Computed values

| Crystal | Space group | System | Theory | Remark | Result | measured |
|---|---|---|---|---|---|---|
| SrCaSb4O12 | P-31m | - | DFT-r2SCAN | - | theoretical VBM–CBM gap 3.5 eV | - |
| SnSi5C6 | R3 | -1.6% biaxial strain in the (0001) plane | GFN1-xTB (tight binding) | - | V/N 11 Å3/atom | - |
| ordered Ge0.5Si0.5O2 | C2 | -0.8% biaxial strain in the (001) plane | DFT (LDA) | - | lattice parameter along the a axis 4.853 Å; cell parameter along the b axis 8.801 Å; lattice constant c 8.283 Å; density ρ 3.093 g/cc; mean nearest-neighbour (NN) spacing 1.641 Å; minimum first-shell distance around Si 1.603 Å | - |
| orthorhombic tridymite (silica) | C222_1 | -2.4% biaxial strain in the (001) plane | DFT-PBE | - | theoretical minimum direct band gap 5.635 eV | unstrained SiO2 (P42/mnm): optical gap 8.75 eV (single crystal, 290 K, optical absorption threshold) |
| ordered Ge0.75Si0.25 | R3m | - | GFN1-xTB (tight binding) | - | V/N 24 Å3/atom | - |
| ordered Sn0.5Si0.5O2 | P2_1 | - | DFT-PBEsol | doubtful | harmonic average of the effective mass of holes over crystal directions 5.157 m0 | - |
| YTlBr4 | Cmmm | +0.75% uniaxial strain along [001] | PET-OMAD-S (machine-learned potential) | - | V/N 38 Å3/atom | - |
| Cs2O | Pnma | - | DFT-HSE06 | - | theoretical VBM–CBM gap 2.8 eV | Cs2O (R-3m): band gap 2.0 eV |
| cobalt nickel silicide (Co3Ni2Si10) | Immm | - | PET-OMat-S (machine-learned potential) | - | K_0 153 GPa | - |
| ordered InP0.6As0.4 | R3m | +2.4% biaxial strain in the (0001) plane, other dimensions held | GFN1-xTB (tight binding) | - | E_strained − E_unstrained 12.96 meV atom⁻¹; average in-plane stress (σ_xx + σ_yy)/2 (tensile > 0) 3.031 GPa | - |
| IrCoNi2Si4 | Pm | - | DFT-PBEsol | - | V/N 12 Å3/atom | - |
| Li-Cu compound Li3Cu5 | P3m1 | - | DFT-PBEsol | - | formation energy per atom 0.1 eV per atom | - |
| CuZnSn2O6 | R3 | at 16 GPa | MACE-MPA-0 (machine-learned potential) | - | V/N 11 Å3/atom | - |
| Ti4C3N | R-3m | -2.25% biaxial strain in the (0001) plane | GFN1-xTB (tight binding) | - | E_strained − E_unstrained 15.04 meV atom⁻¹; average in-plane stress (σ_xx + σ_yy)/2 (tensile > 0) -11.62 GPa | - |
| ordered CsAuBr2.5I0.5 | Fmm2 | - | PET-MAD-S 1.6 (machine-learned potential) | without LO-TO splitting | ω_max(Γ) 230 cm^-1 | - |
| ordered In0.75Ga0.25N | P3m1 | - | DFT-PBE | - | V/N 15 Å3/atom | - |
| tungsten chromium oxide (WCrO6) | Pm | - | PBE+D3(BJ) | - | V/N 15 Å3/atom | - |
| MnGa2O4 | Fd-3m | - | DFT-PBEsol | - | maximum spin magnetic moment on a single atom 4.335 μ_B | ordered moment 3.6 μB (spinel, for Mn, Mn2+ on tetrahedral A sites, neutron diffraction) |
| M-yttrium tantalate | - | - | HSE06@PBE | - | theoretical VBM–CBM gap 5.9 eV | optical gap 5.0 eV (single crystal, absorption edge from Tauc plots of polarized transmittance) |
| La2TiAlS6 | P4/mmm | - | DFT-PBEsol | - | V/N 20 Å3/atom | - |
| ordered RuGe0.25Si0.75 | Pm | - | RPBE | - | density of states within about 0.2 eV of the Fermi energy 0.742 states/eV per atom | - |
| calcium magnesium antimonide (CaMg2Sb2) | P-3m1 | on the lattice of CaMg2Bi2 | MACE-MPA-0+D3(BJ) (machine-learned potential) | - | Voigt–Reuss–Hill shear modulus 23.81 GPa; E_VRH 58.37 GPa; elastic stiffness constant C11 68.04 GPa; elastic stiffness constant C12 24.65 GPa; elastic stiffness constant C13 17.90 GPa; elastic stiffness constant C33 63.21 GPa | - |
| barium gallium tantalum oxide (Ba2GaTaO6) | P4/mmm | - | DFT-PBE | - | V/N 14 Å3/atom | - |
| ordered Ba0.5Sr0.5MoO3 | P4/mmm | +2% biaxial strain in the (110) plane | PET-OMat-S (machine-learned potential) | - | V/N 14 Å3/atom | - |
| GST | Cm | +1.2% uniaxial strain along [001] | DFT-PBEsol | - | E_strained − E_unstrained 0.911 meV atom⁻¹; longitudinal stress in uniaxial tension (+) or compression (−) 0.830 GPa | - |
| LiYCrO4 | P21/c | - | DFT-r2SCAN | - | total magnetic moment per atom 0.3 μB/atom | - |
| A15 Zr3Au | Pm-3n | - | DFT-PBEsol | - | formation energy per atom -0.4 eV per atom | - |
| KLaHfFeO6 | F-43m | - | MS2 | - | theoretical VBM–CBM gap 0.0 eV | - |
| Li-Pt-Ag-Ga compound LiPtAgGa | F-43m | - | TPSS | - | formation energy per atom -0.4 eV per atom | - |
| vacancy-ordered double perovskite rubidium hexabromoplatinate | - | on the lattice of K2PtBr6 | GLLB-SC | - | conduction-band effective mass 0.56 m0 | - |
| RuCoNi2Si8 | Cmmm | at 12 GPa | DFT-PBE | - | longest center-to-vertex distance in the Si coordination polyhedron 2.886 Å; volume change -6.385 % | - |
| Pt2Si3 | P-3m1 | - | LDA (VWN) | - | density of states within about 0.2 eV of the Fermi energy 0.433 states/eV per atom | - |